Simulation summary

1. TaSTe [#216]: DFT (PBEsol) calculated energy gap 0.00 eV
2. In3Al4NAs6 [#160]: r2SCAN+rVV10 calculated energy gap 0.00 eV
3. Ru3Al4 [#8]: DFT (PBE) calculated energy gap 0.00 eV
4. boron monophosphide (BP) [#194], under uniaxial strain of +1% in the [1-100] direction: GFN1-xTB (tight binding) calculated energy gap 0.24 eV [expt.: unstrained BP (adamantine, F-43m): band gap = 2.0 eV (300 K)]
5. SrYCoO4 [#63], Amm2 ordered phase, 78% dissimilar pairs: PW91 calculated energy gap 0.00 eV
6. LaYCr2O6 [#146], P = 5 GPa: DFT (PBE) calculated energy gap 1.51 eV
7. hexagonal cadmium(II) telluride: GW (G₀W₀@PBE) calculated energy gap 1.26 eV [expt.: CdTe (P63mc): band gap = 1.47 eV (film, UV-Vis absorption)]
8. Sr2PtTeO6 [#87], at the lattice parameters of Sr2NiTeO6: HSE06 hybrid DFT calculated energy gap 0.22 eV